{"compound": "tantalum pentoxide (Ta₂O₅)", "space_group": "Pbam, orthorhombic", "system": "neutral vacancy on the O sublattice (site 1 of 3), supercell size: 28 atoms", "method": "GGA-PBEsol", "calculated widest DOS gap near the Fermi level E_F [eV]": 2.619, "calculated ε(lowest unoccupied) − ε(highest occupied) [eV]": 0.175, "experimental value": "Ta2O5 (phase not stated): band gap 4.0 eV (n-type)"}
{"compound": "FeScBa₂O₆", "space_group": "Fm3̄m, cubic", "method": "HSE06", "remark": "not the ground state", "calculated widest DOS gap near the Fermi level E_F [eV]": 1.707, "calculated ε(lowest unoccupied) − ε(highest occupied) [eV]": 1.707, "largest single-site spin moment (m_max) [μB]": 2.767}
{"compound": "zincblende cadmium sulfide", "system": "Zr replacing Cd, 1/16 substitution", "method": "HSE06", "remark": "doubtful: the moment doesn't fit the electron count, so bands are partly filled on this k-mesh", "calculated widest DOS gap near the Fermi level E_F [eV]": 2.241, "calculated ε(lowest unoccupied) − ε(highest occupied) [eV]": 0.000, "net spin magnetisation per cell [μB]": 1.75, "largest single-site spin moment (m_max) [μB]": 1.019, "experimental value": "undoped CdS (sphalerite, F-43m): band gap 2.42 eV (298 K)"}
{"compound": "BiIrSc₂O₈", "space_group": "Cmmm, orthorhombic", "method": "BEEF-vdW", "remark": "not the ground state; doubtful", "calculated widest DOS gap near the Fermi level E_F [eV]": 0.318}
{"compound": "Ga₂In₂P₃Sb", "space_group": "Pm, monoclinic", "system": "Se replacing Sb, 1/4 substitution", "method": "HSE06", "calculated widest DOS gap near the Fermi level E_F [eV]": 0.283, "calculated ε(lowest unoccupied) − ε(highest occupied) [eV]": 0.000}
{"compound": "stannite Cu2HgSnSe4", "space_group": "I-42m", "system": "Fe substituting for Sn, 1 in 4", "method": "HSE06", "calculated widest DOS gap near the Fermi level E_F [eV]": 0.301, "calculated ε(lowest unoccupied) − ε(highest occupied) [eV]": 0.000, "net spin magnetisation per cell [μB]": 4, "largest single-site spin moment (m_max) [μB]": 3.751, "experimental value": "undoped Cu2HgSnSe4 (stannite, I-42m): band gap 0.17 eV (300 K, direct)"}
{"compound": "ZnAg₂SiO₄", "space_group": "Pc, monoclinic", "system": "Ir replacing Ag (site 2 of 2), 1/8 substitution", "method": "r2SCANh", "calculated widest DOS gap near the Fermi level E_F [eV]": 1.292, "calculated ε(lowest unoccupied) − ε(highest occupied) [eV]": 1.292}
{"compound": "2H-tungsten diselenide", "system": "Te replacing W, 1/8 substitution", "method": "HSE06+D3(BJ)", "calculated widest DOS gap near the Fermi level E_F [eV]": 0.478, "calculated ε(lowest unoccupied) − ε(highest occupied) [eV]": 0.065, "experimental value": "undoped WSe2 (2H, P63/mmc): band gap 1.2 eV"}
{"compound": "langasite-type Ba₃Ga₃Si₂NbO₁₄", "system": "Ge replacing Si, 1/4 substitution", "method": "HSE06", "calculated widest DOS gap near the Fermi level E_F [eV]": 5.173, "calculated ε(lowest unoccupied) − ε(highest occupied) [eV]": 5.173}
{"compound": "HP2-SiS2", "space_group": "P21/c", "system": "Au substituting for Si (site 3 of 3), 1 in 12", "method": "r2SCANh", "calculated widest DOS gap near the Fermi level E_F [eV]": 2.616, "calculated ε(lowest unoccupied) − ε(highest occupied) [eV]": 0.807, "net spin magnetisation per cell [μB]": 1, "largest single-site spin moment (m_max) [μB]": 0.235}
{"compound": "cinnabar-type mercury selenide", "system": "Mg replacing Hg, 1/12 substitution", "method": "sX-LDA", "calculated widest DOS gap near the Fermi level E_F [eV]": 1.094, "calculated ε(lowest unoccupied) − ε(highest occupied) [eV]": 1.094, "experimental value": "undoped HgSe (F-43m): band gap 0.0 eV (zero-gap material)"}
{"compound": "Cd₄SSe₃", "space_group": "Amm2, orthorhombic", "system": "neutral S self-interstitial, supercell size: 32 atoms", "method": "HSE06", "calculated widest DOS gap near the Fermi level E_F [eV]": 1.599, "calculated ε(lowest unoccupied) − ε(highest occupied) [eV]": 1.599}